Computed values

1. Cl2Sr [Pnnm]: PET-OMAD-S (machine-learned potential) volume per atom 32.5 Å³/atom; vs experiment: Cl2Sr (Fm-3m): volume 28.30 Å³/atom (diffraction)
2. GeSiC2 [R3m], at 2 GPa: PET-MAD-S 1.6+D3(BJ) (machine-learned potential) volume per atom 11.8 Å³/atom
3. AuPb2Sn2 [Ccc2], (001) in-plane biaxial strain of -1%: MACE-MPA-0 (machine-learned potential) volume per atom 28.0 Å³/atom
4. cubic perovskite AlBiO3 [Pm-3m]: revPBE volume per atom 11.1 Å³/atom
5. ScLu2AlO6 [R3]: SevenNet-0 (machine-learned potential) volume per atom 11.7 Å³/atom
6. Pb2SSeTe2Zn2 [P3m1]: PET-OMAD-S (machine-learned potential) volume per atom 32.1 Å³/atom
7. wurtzite CSi, (0001) in-plane biaxial strain of +0.75%: r2SCAN volume per atom 10.5 Å³/atom; vs experiment: unstrained CSi (P63mc): volume 10.34 Å³/atom (diffraction)
8. PdAgCoIn [P3m1]: optB86b-vdW volume per atom 16.1 Å³/atom